B<sub>4</sub>CaY (No. 191)
functional: PET-OMat-S (machine-learned potential)
remark: without LO-TO splitting
highest optical phonon frequency at Γ: 644 cm-1

monoclinic InNbO<sub>4</sub>, at 2 GPa
functional: HSE06
remark: without LO-TO splitting
highest optical phonon frequency at Γ: 834 cm-1
experiment: InNbO4 (P2/c) at ambient pressure: highest zone-centre phonon = 817 cm⁻¹ (powder, Raman spectroscopy)

ScIn2AlN4 (R-3m), at 8 GPa
functional: PBEsol
remark: without LO-TO splitting
highest optical phonon frequency at Γ: 664 cm-1

Ge3Si (Pmma)
functional: PBEsol
remark: without LO-TO splitting
highest optical phonon frequency at Γ: 395 cm-1